Relaxed structures from a DFT study of Be on Y's site in Y3Al5O12 (Ia-3d)

They can include metastable forms and reference structures, such as a clean host or a free molecule. Learned potentials proposed many of the starting structures, and made any amorphous part.

A periodic cell (Al40BeO96Y23, charge +2, atomic moments summing to 0.9 μB), relaxed in r2SCAN:
160
Lattice="0 0 -12.0104 0 12.0104 0 12.0104 0 0" pbc="T T T"
Al 8.987 1.502 -11.975
Al 3.007 4.481 -12.008
Al 0.006 11.979 -11.962
O 0.684 7.769 -11.69
O 5.348 1.77 -11.612
O 6.595 4.209 -11.637
O 11.275 10.066 -11.637
O 1.748 11.596 -11.572
O 7.747 0.379 -11.394
O 4.21 5.625 -11.392
O 10.355 6.793 -11.346
Al 11.316 8.461 -10.886
O 9.633 2.636 -10.786
O 2.362 3.375 -10.79
O 8.423 8.679 -10.788
O 3.505 9.363 -10.744
Al 6.001 2.984 -10.513
Y 12 3.045 -10.51
Y 6.046 9.009 -10.528
O 0.333 5.43 -10.231
O 6.374 6.62 -10.239
O 5.545 11.399 -10.213
O 11.92 0.59 -10.081
O 8.673 4.822 -9.66
O 3.094 1.166 -9.625
O 2.619 7.219 -9.59
O 9.409 10.826 -9.605
O 7.227 2.405 -9.375
O 4.76 3.548 -9.382
Be 1.446 0.75 -9.24
O 10.832 8.428 -9.248
Al 4.396 0.111 -9.087
Y 7.506 0.018 -9.01
Al 2.963 3.006 -8.996
Al 9.021 2.996 -9.007
Y 4.515 5.925 -9.033
Al 1.48 5.996 -9.007
Al 7.517 6.02 -9.031
Al 3.182 8.844 -8.998
Al 8.998 9.058 -8.961
Al 10.609 12.004 -9.005
Y 10.502 5.975 -8.899
O 1.784 11.048 -8.894
O 7.231 9.651 -8.652
O 1.189 2.311 -8.622
O 10.809 3.62 -8.626
O 4.86 8.414 -8.641
O 3.156 10.793 -8.522
O 9.427 1.213 -8.434
O 2.605 4.773 -8.426
O 8.637 7.237 -8.407
O 5.529 0.619 -7.836
O 6.373 5.396 -7.825
O 0.381 6.614 -7.781
O 11.591 11.321 -7.704
Y 5.998 3.006 -7.501
Al 11.997 2.97 -7.486
Al 6.049 9.042 -7.498
Y 11.999 9.052 -7.464
O 2.375 8.687 -7.325
O 3.573 2.639 -7.222
O 8.41 3.383 -7.237
O 9.584 9.398 -7.197
O 4.203 6.399 -6.665
O 10.216 5.643 -6.605
O 7.754 11.663 -6.632
O 1.761 0.391 -6.447
O 11.373 1.782 -6.354
O 0.6 4.208 -6.383
O 6.614 7.812 -6.379
O 5.337 10.251 -6.432
Al 2.984 7.531 -6.059
Al 0.01 0.018 -5.974
Al 5.96 0.019 -6.018
Al 2.982 1.526 -5.975
Y 9.003 1.513 -6.007
Y 2.993 4.514 -5.995
Al 8.994 4.509 -6.003
Al 0.003 6.004 -6.007
Al 5.991 6.02 -6.022
Y 8.992 7.521 -5.989
Al 8.972 10.537 -5.996
Y 2.914 10.568 -5.919
O 6.581 1.8 -5.656
O 11.392 7.815 -5.669
O 5.384 4.235 -5.65
O 0.602 10.214 -5.599
O 4.203 0.382 -5.386
O 7.775 5.643 -5.415
O 1.782 6.399 -5.43
O 10.199 11.651 -5.389
O 2.383 2.67 -4.769
O 9.596 3.384 -4.786
O 3.569 8.654 -4.831
O 8.372 9.396 -4.785
Al 5.983 3.015 -4.509
Y 11.998 3.007 -4.491
Y 5.982 9.027 -4.516
Al 11.983 8.998 -4.499
O 0.318 0.622 -4.17
O 11.636 5.417 -4.233
O 5.615 6.62 -4.24
O 6.351 11.41 -4.233
O 8.611 1.233 -3.607
O 3.358 4.8 -3.608
O 9.364 7.224 -3.626
O 2.6 10.803 -3.594
O 4.772 2.405 -3.375
O 7.199 3.615 -3.368
O 1.211 8.394 -3.395
O 10.78 9.616 -3.372
Al 1.466 0.01 -2.98
Y 4.483 0.015 -3.003
Al 7.476 0.016 -3.015
Y 10.477 0.02 -2.998
Al 2.983 3.017 -3
Al 8.986 3.014 -3.007
Y 1.496 6.009 -3.028
Al 4.497 6.01 -3.015
Y 7.489 6.003 -3.036
Al 10.501 6.014 -3.012
Al 3.001 8.998 -3.025
Al 8.984 9.02 -3.013
O 4.772 9.617 -2.661
O 10.758 2.411 -2.613
O 1.186 3.622 -2.613
O 7.192 8.399 -2.641
O 2.605 1.223 -2.39
O 9.364 4.805 -2.391
O 3.366 7.223 -2.412
O 8.614 10.821 -2.399
O 6.35 0.617 -1.787
O 5.629 5.417 -1.789
O 11.64 6.61 -1.798
O 0.318 11.395 -1.774
Y 0.063 9.07 -1.556
Y 5.973 2.996 -1.504
Al 11.969 3.029 -1.49
Al 5.975 9.015 -1.519
O 9.55 8.656 -1.253
O 8.393 2.642 -1.186
O 3.603 3.36 -1.215
O 2.417 9.351 -1.244
O 1.804 5.61 -0.624
O 7.798 6.344 -0.588
O 4.204 11.622 -0.606
O 10.235 0.363 -0.482
O 11.35 4.277 -0.354
O 5.39 7.803 -0.365
O 6.583 10.222 -0.369
O 0.547 1.815 -0.347
Al 0.064 6.001 -0.051
Al 8.912 7.56 -0.055
Al 5.963 0.002 -0.004
Y 2.933 1.479 -0.038
Y 8.989 4.483 -0.026
Al 5.987 5.995 -0.005
Y 3.001 7.49 -0.041
Al 2.988 10.482 -0.018
Y 8.969 10.543 -0.034

A periodic cell (Al20BeO48Y11, charge -1), relaxed in r2SCAN with forces of up to 0.12 eV/Å left:
80
Lattice="6.0052 6.0052 -6.0052 6.0052 6.0052 6.0052 6.0052 -6.0052 -6.0052" pbc="T T T"
O 11.54 0.69 -10.361
Al 10.638 0.008 -9.058
Al 9.004 2.972 -9.002
O 13.219 2.506 -8.621
O 9.421 1.175 -8.402
Al 11.998 3.026 -7.508
O 8.397 3.336 -7.241
O 7.755 -0.369 -6.635
O 6.598 -4.192 -6.439
O 11.394 1.805 -6.371
O 12.582 4.236 -6.353
Al 8.981 -1.502 -6.051
Al 6.01 -5.998 -6.006
Al 11.992 0.03 -5.99
Y 8.975 1.5 -6.015
Al 8.977 4.508 -6.041
Y 15.007 4.516 -6.016
Al 11.981 6.009 -5.996
O 6.558 1.774 -5.698
O 7.761 5.637 -5.592
O 10.225 -0.369 -5.511
O 13.787 6.36 -5.383
O 8.36 -2.584 -4.82
O 14.385 2.656 -4.806
O 9.567 3.393 -4.8
Y 6.024 -3.096 -4.489
Al 5.956 2.969 -4.537
Y 11.962 3.043 -4.501
O 6.341 -0.575 -4.228
O 12.35 0.624 -4.217
O 11.549 5.399 -4.192
O 9.423 7.341 -3.698
O 8.661 1.179 -3.647
O 15.43 4.791 -3.572
O 4.743 2.367 -3.397
O 7.175 3.381 -3.396
O 13.198 8.384 -3.374
Al 8.965 -3.012 -3.027
Y 4.482 -0.005 -2.989
Al 7.495 -0.003 -3.026
Y 10.483 -0.009 -3.006
Al 8.915 3.019 -3.031
Al 15.005 3.002 -3.006
Al 10.34 6.044 -3.017
Y 13.49 5.996 -2.999
O 4.762 -2.401 -2.637
O 10.727 2.536 -2.641
O 13.211 3.626 -2.645
O 8.633 -1.204 -2.401
O 2.609 1.218 -2.42
O 8.998 4.983 -2.372
Be 7.564 5.789 -2.073
O 5.945 5.467 -1.913
O 6.377 0.598 -1.795
O 11.553 6.556 -1.802
Y 6.008 2.98 -1.543
Al 11.98 3.046 -1.507
Y 11.974 9.016 -1.528
O 8.402 2.646 -1.205
O 3.62 3.372 -1.23
O 9.614 8.645 -1.22
O 10.189 0.374 -0.671
O 4.218 -0.375 -0.622
O 7.775 6.412 -0.594
O 11.343 4.221 -0.359
Al 8.997 1.491 -0.003
Al 11.964 5.997 -0.015
Al 9.012 7.533 0.002
Y 2.95 1.473 0.067
Y 9.001 4.485 0.073
O 5.428 1.789 0.34
O 6.593 4.237 0.355
O 11.365 10.21 0.352
O 10.18 6.373 0.616
O 9.554 2.633 1.223
Al 5.984 3.005 1.485
O 8.604 4.785 2.405
O 4.779 3.661 2.602
Al 7.479 6.012 3.009
O 6.32 5.384 4.178

A periodic cell (Al20BeO48Y11, charge +2, net moment 1 μB), relaxed in HSE06 with forces of up to 0.13 eV/Å left:
80
Lattice="6.0052 6.0052 -6.0052 6.0052 6.0052 6.0052 6.0052 -6.0052 -6.0052" pbc="T T T"
O 11.94 0.576 -10.103
Al 9.008 -2.973 -8.961
Al 10.662 -0.06 -8.982
Al 9.064 2.932 -9.012
Al 14.979 2.999 -9.007
O 13.193 2.285 -8.639
O 9.464 1.168 -8.437
Al 11.995 2.946 -7.501
O 8.471 3.313 -7.254
O 7.799 -0.409 -6.649
O 6.585 -4.188 -6.356
O 12.614 4.166 -6.373
O 11.401 1.759 -6.348
Al 9.005 -1.532 -5.99
Y 9.036 1.453 -6.044
Al 9.005 4.45 -6.013
Y 15.004 4.512 -6.032
Al 6.035 5.969 -5.976
Al 12.004 5.974 -6.011
O 6.695 1.745 -5.713
O 7.769 5.572 -5.589
O 10.209 -0.409 -5.351
O 13.788 6.378 -5.429
Al 5.319 2.43 -4.886
O 8.359 -2.641 -4.778
O 14.446 2.672 -4.766
O 9.512 3.325 -4.728
Y 5.998 -2.963 -4.52
Y 12.082 2.96 -4.51
O 6.333 -0.6 -4.236
O 12.359 0.589 -4.197
O 11.589 5.399 -4.222
O 8.631 1.179 -3.577
O 15.439 4.795 -3.596
O 9.108 7.163 -3.645
O 13.267 8.357 -3.375
Be 7.445 6.789 -3.287
O 4.848 2.398 -3.243
Al 10.46 6.166 -3.121
Y 10.528 -0.121 -3.041
Al 7.479 -0.034 -3.008
Al 9.204 2.771 -2.996
Y 13.563 5.986 -3.035
Y 4.507 -0.044 -2.88
O 7.891 5.053 -2.891
O 4.82 -2.416 -2.65
O 10.874 2.393 -2.622
O 13.236 3.628 -2.633
O 9.168 4.798 -2.606
O 8.618 -1.24 -2.42
O 2.634 1.2 -2.4
O 6.387 0.579 -1.773
O 11.574 6.607 -1.845
O 5.604 5.269 -1.68
Al 12.041 3.044 -1.481
Y 12.127 9.054 -1.535
Y 5.935 3.032 -1.428
O 8.422 2.688 -1.3
O 9.524 8.626 -1.258
O 3.584 3.327 -1.181
O 4.223 -0.413 -0.595
O 10.254 0.349 -0.546
O 11.298 4.281 -0.413
O 7.823 6.302 -0.431
Al 12.052 5.995 -0.07
Y 2.93 1.456 -0.028
Al 9.007 1.495 -0.036
Al 6.016 5.963 -0.003
Al 8.919 7.549 -0.034
Y 8.922 4.496 0.131
O 5.359 1.761 0.382
O 6.639 4.15 0.43
O 11.276 10.034 0.352
O 10.371 6.779 0.672
O 9.624 2.608 1.188
Al 6.017 2.93 1.521
O 8.678 4.792 2.38
O 4.789 3.51 2.647
Al 7.509 5.996 2.998
O 6.352 5.349 4.188

A periodic cell (Al20BeO48Y11, charge +1), relaxed in HSE06 with forces of up to 0.21 eV/Å left:
80
Lattice="6.0052 6.0052 -6.0052 6.0052 6.0052 6.0052 6.0052 -6.0052 -6.0052" pbc="T T T"
O 11.875 0.645 -10.148
Al 9.044 -2.958 -9.035
Al 10.621 0.031 -9.034
Al 9.045 2.988 -9.012
O 13.27 2.272 -8.611
O 9.43 1.197 -8.422
Al 12.029 2.993 -7.501
O 8.441 3.328 -7.253
O 7.811 -0.397 -6.589
O 6.606 -4.179 -6.434
O 11.404 1.814 -6.355
O 12.642 4.224 -6.391
Al 9.037 4.496 -6.063
Al 9.035 -1.53 -5.975
Al 6.024 -0.002 -5.999
Y 9.034 1.486 -6.028
Y 15.056 4.536 -5.969
Al 6.079 5.996 -6.005
O 6.618 1.777 -5.683
O 7.839 5.674 -5.679
O 10.26 -0.386 -5.425
O 13.807 6.388 -5.412
O 14.446 2.703 -4.783
O 9.605 3.388 -4.808
O 8.477 -2.755 -4.746
Y 6.024 -3.022 -4.542
Al 6.008 2.979 -4.529
Y 12.025 3.016 -4.522
O 6.413 -0.629 -4.217
O 12.346 0.654 -4.169
O 11.607 5.42 -4.23
O 8.686 1.18 -3.651
O 15.464 4.84 -3.617
O 4.788 2.403 -3.379
O 7.223 3.425 -3.391
O 13.233 8.4 -3.394
Al 8.936 2.943 -3.081
Y 4.532 0.008 -3.031
Al 7.506 0.047 -3.017
Y 10.537 0.056 -2.99
Al 10.569 5.904 -2.95
Y 13.574 6.026 -3.019
O 8.738 6.102 -3.039
Al 8.949 -2.828 -2.906
Be 7.009 6.534 -2.821
O 4.852 -2.419 -2.666
O 10.761 2.501 -2.657
O 13.236 3.657 -2.661
O 8.63 -1.152 -2.37
O 2.638 1.231 -2.442
O 9.256 4.868 -2.355
O 5.913 5.626 -1.881
O 6.393 0.655 -1.806
O 11.642 6.614 -1.816
Y 6.071 3.041 -1.549
Al 12.008 3.051 -1.532
Y 12.05 9.024 -1.514
O 8.449 2.675 -1.216
O 3.635 3.419 -1.247
O 9.584 8.643 -1.233
O 4.258 -0.382 -0.677
O 10.268 0.393 -0.563
O 11.38 4.244 -0.396
O 7.818 6.395 -0.35
Y 2.96 1.47 -0.218
Al 6.007 0.012 -0.039
Al 9.029 1.526 -0.006
Al 6.059 6.044 0.014
Al 9.043 7.533 0.046
Y 8.945 4.541 0.096
O 5.328 1.758 0.378
O 6.576 4.201 0.372
O 11.426 10.226 0.358
O 10.269 6.389 0.619
O 9.647 2.625 1.227
Al 5.978 2.965 1.485
O 8.661 4.793 2.408
O 4.733 3.473 2.641
Al 7.508 6.002 2.99
O 6.343 5.362 4.156

A periodic cell (Al20BeO48Y11, net moment 1 μB), relaxed in HSE06 with forces of up to 0.19 eV/Å left:
80
Lattice="6.0052 6.0052 -6.0052 6.0052 6.0052 6.0052 6.0052 -6.0052 -6.0052" pbc="T T T"
O 11.548 0.702 -10.409
Al 10.609 0.056 -9.113
O 9.408 1.207 -8.451
O 13.155 2.226 -8.542
Al 11.953 3.054 -7.502
O 8.433 3.333 -7.276
O 7.795 -0.388 -6.638
O 6.622 -4.192 -6.464
O 11.395 1.825 -6.356
O 12.634 4.228 -6.398
Y 9.005 1.485 -6.052
Al 9.014 4.492 -6.066
Al 8.991 -1.539 -6.033
Al 11.968 0.007 -5.967
Y 15.049 4.513 -6.036
O 6.607 1.784 -5.705
O 7.794 5.631 -5.651
O 10.221 -0.394 -5.472
O 13.843 6.359 -5.425
O 8.36 -2.659 -4.803
O 14.433 2.662 -4.818
O 9.596 3.358 -4.836
Y 6.001 -3.098 -4.552
Al 6.022 2.999 -4.552
Y 12.013 3.042 -4.528
O 6.361 -0.606 -4.261
O 11.662 5.413 -4.253
O 12.373 0.61 -4.237
O 8.681 1.14 -3.659
O 9.388 7.235 -3.662
O 15.454 4.801 -3.597
O 4.806 2.391 -3.408
O 7.247 3.439 -3.401
O 13.231 8.406 -3.42
Al 7.51 -0.04 -3.057
Al 8.966 2.921 -3.086
Al 10.52 6.086 -3.085
Y 10.502 -0.063 -3.036
Y 4.518 0.007 -3.027
Al 3.037 3.012 -3.019
Y 13.553 5.998 -3.032
Al 9.027 8.952 -3.04
O 4.807 -2.385 -2.692
O 10.786 2.467 -2.685
O 13.242 3.63 -2.68
O 8.608 -1.284 -2.449
O 2.651 1.213 -2.446
O 9.498 4.737 -2.397
Be 7.075 6.727 -2.015
O 5.855 5.699 -1.887
O 6.408 0.603 -1.834
O 11.652 6.603 -1.833
Y 6.065 2.982 -1.568
Al 12.019 3.033 -1.55
Y 12.038 9.019 -1.551
O 9.637 8.637 -1.253
O 8.429 2.648 -1.239
O 3.649 3.369 -1.233
O 10.21 0.355 -0.728
O 4.257 -0.386 -0.64
O 7.807 6.457 -0.649
O 11.371 4.216 -0.41
Al 0.035 -0.003 -0.035
Al 6.033 0.01 -0.04
Y 2.974 1.455 0.01
Al 9.04 1.493 -0.046
Y 8.979 4.501 0.027
Al 12.01 5.997 -0.038
Al 9.059 7.543 -0.007
O 5.448 1.784 0.314
O 6.603 4.245 0.305
O 11.404 10.209 0.318
O 10.209 6.359 0.572
O 9.59 2.66 1.166
Al 6.018 3.002 1.446
O 8.639 4.8 2.361
O 4.795 3.596 2.574
Al 9.015 2.99 2.961
Al 7.508 6.011 2.989
O 6.342 5.367 4.138

A periodic cell (Al20BeO48Y11, charge -1), relaxed in HSE06 with forces of up to 0.21 eV/Å left:
80
Lattice="6.0052 6.0052 -6.0052 6.0052 6.0052 6.0052 6.0052 -6.0052 -6.0052" pbc="T T T"
O 11.852 0.3 -10.144
Al 9.026 2.988 -9.021
Al 10.59 -0.066 -8.931
O 13.224 2.593 -8.621
O 9.435 1.199 -8.443
Al 12.01 3.016 -7.477
O 8.417 3.33 -7.217
O 7.818 -0.355 -6.624
O 11.391 1.8 -6.35
O 6.596 -4.249 -6.317
O 12.599 4.22 -6.318
Al 9.02 -1.497 -6
Al 6.009 -0.013 -6.005
Y 9.028 1.484 -5.998
Al 9.052 4.455 -6.027
Y 14.996 4.501 -6.003
Al 12.003 6.013 -5.982
O 6.617 1.776 -5.638
O 7.786 5.524 -5.401
O 13.799 6.374 -5.39
O 10.196 -0.358 -5.331
O 8.395 -2.607 -4.79
O 14.426 2.663 -4.764
O 9.629 3.355 -4.782
Al 5.948 2.961 -4.533
Y 12.014 2.996 -4.472
Y 6.066 -2.981 -4.444
O 6.389 -0.597 -4.201
O 12.342 0.624 -4.174
O 11.627 5.419 -4.192
Be 7.107 5.311 -3.983
O 9.425 7.274 -3.677
O 8.604 1.265 -3.584
O 15.397 4.781 -3.572
O 7.154 3.779 -3.491
O 13.229 8.373 -3.357
O 4.806 2.386 -3.34
Y 4.498 -0.007 -2.99
Al 7.51 0.008 -2.975
Y 10.498 0.004 -3.007
Al 2.997 2.993 -2.97
Al 9.042 3.048 -2.98
Al 10.415 6.012 -2.993
Y 13.511 6 -2.998
Al 8.986 8.958 -2.985
O 4.781 -2.39 -2.614
O 10.805 2.369 -2.596
O 13.217 3.594 -2.607
O 8.676 -1.169 -2.363
O 2.629 1.2 -2.402
O 9.428 4.729 -2.348
O 6.358 0.576 -1.773
O 11.624 6.598 -1.786
O 5.532 5.296 -1.633
Al 12.014 2.987 -1.463
Y 5.995 3.085 -1.478
Y 11.985 8.959 -1.515
O 8.352 2.632 -1.228
O 3.579 3.325 -1.177
O 9.607 8.629 -1.191
O 4.202 -0.364 -0.586
O 10.217 0.379 -0.549
O 7.788 6.373 -0.392
O 11.453 4.209 -0.33
Al 11.975 -0.016 -0.058
Y 8.986 4.547 -0.066
Al 8.985 1.521 0.005
Al 6.033 6.002 0.006
Al 9.005 7.506 0.036
Y 3.013 1.496 0.103
O 5.413 1.802 0.349
O 11.378 10.178 0.322
O 6.624 4.195 0.425
O 10.25 6.381 0.623
O 9.638 2.63 1.205
Al 6.001 2.982 1.522
O 8.639 4.78 2.423
O 4.8 3.608 2.657
Al 7.502 5.999 2.992
O 6.367 5.399 4.216

A periodic cell (Al20BeO48Y11, net moment 1 μB), relaxed in HSE06 with forces of up to 0.14 eV/Å left:
80
Lattice="6.0052 6.0052 -6.0052 6.0052 6.0052 6.0052 6.0052 -6.0052 -6.0052" pbc="T T T"
O 11.847 0.307 -10.153
Al 9.004 -2.998 -8.995
Al 9.032 2.987 -9.017
Al 10.597 -0.061 -8.93
O 13.246 2.553 -8.637
O 9.439 1.2 -8.436
Al 12.022 2.998 -7.488
O 8.416 3.337 -7.217
O 7.822 -0.362 -6.61
O 11.395 1.792 -6.357
O 6.59 -4.253 -6.338
O 12.604 4.216 -6.337
Al 9.026 -1.501 -5.987
Al 6.019 -0.019 -5.99
Y 9.034 1.487 -6
Al 9.052 4.457 -6.022
Y 14.994 4.512 -5.983
Al 11.999 6.006 -5.994
O 6.617 1.769 -5.639
O 7.803 5.548 -5.377
O 13.788 6.389 -5.399
O 10.198 -0.364 -5.312
O 8.421 -2.657 -4.794
O 14.425 2.664 -4.762
O 9.631 3.36 -4.781
Y 6.056 -2.99 -4.455
Al 5.938 2.946 -4.536
Y 12.023 2.985 -4.49
O 6.397 -0.609 -4.195
O 12.339 0.627 -4.163
O 11.647 5.401 -4.198
Be 7.067 5.281 -4
O 8.599 1.278 -3.582
O 15.404 4.79 -3.587
O 9.493 7.275 -3.625
O 7.143 3.766 -3.494
O 13.233 8.374 -3.352
O 4.795 2.381 -3.341
Y 4.51 -0.016 -3.004
Al 7.499 0.033 -2.974
Y 10.495 0.053 -3.001
Al 9.016 3.057 -2.996
Y 13.548 6.006 -3
Al 8.958 -2.929 -2.947
Al 10.52 5.926 -2.948
O 4.797 -2.4 -2.623
O 10.791 2.404 -2.602
O 13.219 3.597 -2.613
O 8.672 -1.143 -2.37
O 2.625 1.199 -2.387
O 9.378 4.778 -2.379
O 6.352 0.605 -1.769
O 11.657 6.591 -1.776
O 5.536 5.296 -1.634
Al 12.011 2.998 -1.471
Y 5.992 3.091 -1.478
Y 12.006 8.965 -1.503
O 8.356 2.656 -1.231
O 3.574 3.341 -1.197
O 9.594 8.647 -1.192
O 4.196 -0.364 -0.6
O 10.21 0.386 -0.561
O 7.785 6.373 -0.382
O 11.441 4.211 -0.336
Al 11.959 -0.016 -0.063
Y 2.965 1.496 -0.052
Al 8.981 1.533 0
Y 8.974 4.553 -0.035
Al 6.028 6 0.009
Al 9.003 7.511 0.035
O 11.385 10.182 0.327
O 5.352 1.783 0.388
O 6.615 4.185 0.434
O 10.252 6.388 0.62
O 9.643 2.629 1.207
Al 6.005 2.967 1.525
O 8.647 4.783 2.419
O 4.769 3.534 2.658
Al 7.501 5.992 2.991
O 6.36 5.389 4.212

A periodic cell (Al20BeO48Y11, charge +3), relaxed in HSE06 with forces of up to 0.19 eV/Å left:
80
Lattice="6.0052 6.0052 -6.0052 6.0052 6.0052 6.0052 6.0052 -6.0052 -6.0052" pbc="T T T"
O 11.919 0.594 -10.118
Al 9.007 -2.965 -8.96
Al 10.642 -0.067 -8.971
Al 9.056 2.943 -9.008
O 13.186 2.331 -8.637
O 9.456 1.172 -8.427
Al 11.991 2.954 -7.489
O 8.475 3.337 -7.225
O 7.78 -0.413 -6.652
O 11.452 1.715 -6.376
O 12.583 4.176 -6.356
O 6.628 -4.256 -6.309
Y 9.047 1.406 -6.083
Al 8.999 -1.514 -5.985
Al 9.211 4.325 -5.991
Y 14.951 4.524 -6.024
Al 12.001 5.995 -5.993
Al 17.88 5.986 -5.944
O 6.658 1.758 -5.736
O 10.219 -0.405 -5.359
O 13.764 6.404 -5.423
O 7.944 5.263 -5.041
Al 5.302 2.46 -4.884
O 8.364 -2.621 -4.774
O 14.456 2.664 -4.776
O 9.72 3.163 -4.798
Y 5.981 -2.921 -4.504
Y 12.094 2.908 -4.501
O 6.326 -0.591 -4.231
O 12.376 0.552 -4.169
O 11.576 5.411 -4.24
O 8.617 1.192 -3.573
O 15.415 4.804 -3.596
O 7.829 5.047 -3.611
O 9.087 7.204 -3.627
Be 7.384 6.886 -3.256
O 13.255 8.368 -3.347
O 4.841 2.411 -3.243
Al 10.4 6.115 -3.14
Al 8.988 -2.975 -2.992
Y 10.525 -0.096 -3.032
Al 7.468 -0.019 -2.999
Al 9.234 2.778 -3.013
O 9.07 4.738 -2.96
Y 13.523 5.986 -3.026
Y 4.499 -0.019 -2.9
O 4.808 -2.4 -2.625
O 10.889 2.353 -2.586
O 13.237 3.607 -2.622
O 8.614 -1.221 -2.41
O 2.64 1.221 -2.369
O 6.366 0.586 -1.758
O 11.507 6.547 -1.846
O 5.649 5.251 -1.722
Al 12.068 2.998 -1.456
Y 12.122 9.069 -1.526
Y 5.952 3.033 -1.43
O 8.436 2.732 -1.31
O 3.587 3.334 -1.165
O 9.553 8.66 -1.242
O 4.164 -0.365 -0.581
O 10.198 0.372 -0.559
O 7.841 6.302 -0.501
O 11.316 4.238 -0.397
Al 12.029 5.992 -0.077
Al 8.928 7.545 -0.054
Y 2.978 1.528 -0.013
Al 8.968 1.529 -0.033
Al 6.038 5.947 -0.03
Y 8.921 4.517 0.136
O 5.34 1.786 0.395
O 6.654 4.154 0.428
O 11.292 10.104 0.385
O 10.357 6.762 0.685
O 9.612 2.619 1.199
Al 6.017 2.954 1.534
O 8.669 4.796 2.403
O 4.806 3.568 2.665
Al 7.524 6.003 3.048
O 6.441 5.394 4.346

A periodic cell (Al20BeO48Y11, charge +2, net moment 1 μB), relaxed in DD-RSH-CAM with forces of up to 0.16 eV/Å left:
80
Lattice="6.0052 6.0052 -6.0052 6.0052 6.0052 6.0052 6.0052 -6.0052 -6.0052" pbc="T T T"
O 11.951 0.568 -10.095
Al 9.006 -2.974 -8.966
Al 10.664 -0.06 -8.976
Al 9.066 2.927 -9.009
Al 14.976 3 -9.008
O 13.184 2.305 -8.655
O 9.465 1.169 -8.447
Al 11.992 2.948 -7.504
O 8.483 3.307 -7.25
O 7.802 -0.408 -6.639
O 6.577 -4.174 -6.356
O 11.411 1.759 -6.352
O 12.598 4.161 -6.372
Al 9.001 -1.534 -5.993
Y 9.031 1.449 -6.04
Al 9.001 4.451 -6.014
Y 15.008 4.507 -6.036
Al 6.041 5.986 -5.986
Al 12.005 5.975 -6.012
O 6.68 1.735 -5.724
O 7.764 5.575 -5.628
O 10.201 -0.412 -5.359
O 13.795 6.371 -5.443
Al 5.311 2.411 -4.891
O 8.37 -2.644 -4.783
O 14.452 2.675 -4.771
O 9.481 3.322 -4.724
Y 5.995 -2.947 -4.522
Y 12.096 2.953 -4.514
O 6.332 -0.584 -4.229
O 12.356 0.576 -4.197
O 11.595 5.425 -4.227
O 8.644 1.171 -3.553
O 15.443 4.794 -3.579
O 9.103 7.164 -3.638
O 13.269 8.367 -3.377
O 4.841 2.397 -3.253
Be 7.439 6.83 -3.292
Y 10.529 -0.142 -3.058
Al 10.464 6.172 -3.124
Al 7.481 -0.033 -3.004
Al 9.221 2.756 -2.989
Y 13.569 5.986 -3.037
Y 4.503 -0.049 -2.87
O 7.939 5.074 -2.845
O 4.818 -2.426 -2.651
O 10.887 2.412 -2.63
O 13.238 3.619 -2.637
O 9.192 4.81 -2.599
O 8.621 -1.24 -2.436
O 2.629 1.196 -2.41
O 11.58 6.596 -1.854
O 6.381 0.562 -1.773
O 5.591 5.274 -1.67
Al 12.045 3.052 -1.483
Y 12.139 9.058 -1.536
Y 5.905 3.043 -1.423
O 8.453 2.684 -1.296
O 9.479 8.624 -1.263
O 3.569 3.322 -1.183
O 4.219 -0.411 -0.582
O 10.261 0.346 -0.524
O 11.323 4.281 -0.404
O 7.821 6.302 -0.4
Al 12.056 5.996 -0.075
Y 2.923 1.455 -0.032
Al 9.015 1.489 -0.029
Al 6.013 5.963 -0.005
Al 8.916 7.549 -0.031
Y 8.903 4.486 0.143
O 11.261 10.001 0.334
O 5.372 1.766 0.378
O 6.627 4.146 0.433
O 10.373 6.798 0.658
O 9.61 2.611 1.191
Al 6.019 2.926 1.522
O 8.675 4.793 2.391
O 4.793 3.49 2.649
Al 7.506 5.995 2.997
O 6.345 5.357 4.18

A periodic cell (Al20BeO48Y11, charge +1), relaxed in DD-RSH-CAM with forces of up to 0.17 eV/Å left:
80
Lattice="6.0052 6.0052 -6.0052 6.0052 6.0052 6.0052 6.0052 -6.0052 -6.0052" pbc="T T T"
O 11.875 0.641 -10.149
Al 9.045 -2.958 -9.036
Al 10.625 0.037 -9.031
Al 9.045 2.988 -9.013
O 13.264 2.289 -8.621
O 9.429 1.197 -8.438
Al 12.029 2.996 -7.505
O 8.46 3.327 -7.255
O 7.819 -0.388 -6.576
O 6.598 -4.178 -6.433
O 11.419 1.824 -6.351
O 12.627 4.219 -6.387
Al 9.033 4.498 -6.063
Al 9.035 -1.528 -5.978
Al 6.025 0.001 -6.001
Y 9.041 1.491 -6.026
Y 15.062 4.538 -5.971
Al 6.082 5.993 -6.012
O 6.601 1.782 -5.689
O 7.832 5.67 -5.7
O 10.257 -0.383 -5.444
O 13.813 6.381 -5.422
O 8.478 -2.746 -4.751
O 14.469 2.708 -4.783
O 9.585 3.391 -4.806
Y 6.024 -3.018 -4.543
Al 6.009 2.973 -4.526
Y 12.029 3.012 -4.522
O 6.405 -0.603 -4.217
O 12.337 0.64 -4.164
O 11.609 5.424 -4.224
O 8.694 1.174 -3.635
O 15.469 4.844 -3.604
O 4.788 2.417 -3.376
O 7.221 3.386 -3.382
O 13.228 8.411 -3.388
Al 8.931 2.93 -3.08
Y 4.533 0.009 -3.03
Al 7.507 0.046 -3.02
Y 10.537 0.059 -2.989
Y 13.579 6.027 -3.022
O 8.749 6.093 -3.019
Al 8.948 -2.816 -2.91
Al 10.572 5.881 -2.942
Be 7 6.549 -2.823
O 4.854 -2.428 -2.67
O 10.765 2.52 -2.659
O 13.233 3.644 -2.664
O 8.634 -1.147 -2.388
O 2.636 1.222 -2.449
O 9.245 4.876 -2.363
O 5.917 5.657 -1.883
O 6.393 0.639 -1.81
O 11.647 6.592 -1.822
Y 6.072 3.023 -1.542
Al 12.011 3.051 -1.531
Y 12.053 9.028 -1.514
O 8.456 2.67 -1.21
O 3.61 3.408 -1.244
O 9.567 8.652 -1.232
O 4.257 -0.381 -0.659
O 10.266 0.39 -0.549
O 11.403 4.243 -0.393
O 7.815 6.395 -0.318
Y 2.954 1.467 -0.215
Al 6.008 0.01 -0.041
Al 9.03 1.523 -0.002
Al 6.058 6.049 0.013
Al 9.04 7.535 0.042
Y 8.938 4.543 0.092
O 5.363 1.76 0.367
O 6.564 4.197 0.368
O 11.444 10.223 0.363
O 10.265 6.388 0.602
O 9.629 2.632 1.223
Al 5.979 2.964 1.487
O 8.662 4.798 2.417
O 4.734 3.448 2.645
Al 7.503 6 2.988
O 6.334 5.37 4.147
